First-principles data

[DD-RSH-CAM] cassiterite (SnO2), -3% uniaxial strain along [001], other dimensions held: calculated minimum vertical band gap = 4.556 eV; vs experiment: unstrained SnO2 (P42/mnm): band gap = 3.6 eV (300 K, optical)
[DFT (PBEsol)] bismuth tantalum sulfide (BiTaS4) (space group I4_1/a, No. 88): calculated minimum vertical band gap = 0.997 eV
[HSE06 hybrid DFT] famatinite (Cu3SbS4), -2% uniaxial strain along [100] (remark: doubtful): calculated minimum vertical band gap = 0.777 eV; vs experiment: unstrained Cu3SbS4 (famatinite, I-42m): band gap = 0.74 eV (298 K)
[HSE06+D3] SbNS2Cl6 (space group Immm, No. 71), at 0.5 GPa: calculated minimum vertical band gap = 2.922 eV
[DFT (PBEsol)] RbKBr2F2 (space group Cmcm, No. 63), -1.5% biaxial strain in the (100) plane: calculated minimum vertical band gap = 2.323 eV
[SOGGA11-X] aluminum selenide (AlSe) (space group R3m, No. 160): calculated minimum vertical band gap = 4.710 eV
[LDA (VWN)] Hf2Ir2BiSb (space group P-4m2) (remark: doubtful: the gap is so narrow that the bands may be crossed or inverted): calculated minimum vertical band gap = 0.103 eV
[HSE06 hybrid DFT] CdZnSSe (space group Pmm2, No. 25): calculated minimum vertical band gap = 2.023 eV; vs experiment: Cd0.5Zn0.5S0.5Se0.5 (wurtzite, P63mc): band gap = 2.43 eV (film, 300 K, optical transmission)
[r2SCAN meta-GGA] HgMg4STe4 (space group R3m): calculated minimum vertical band gap = 1.062 eV
[RS-DDH] In4Se3S (space group R3m, No. 160), -1% uniaxial strain along [11-20]: calculated minimum vertical band gap = 1.371 eV
[rMGGAC] tin carbide (SnC) (space group P4_2/mnm, No. 136) (remark: doubtful: the run may have ended in a false, metastable or unconverged electronic or spin state): calculated minimum vertical band gap = 1.587 eV
[SG4] rubidium yttrium selenide (RbYSe2) (space group R3m, No. 160), on the lattice of KYSe2: calculated minimum vertical band gap = 2.609 eV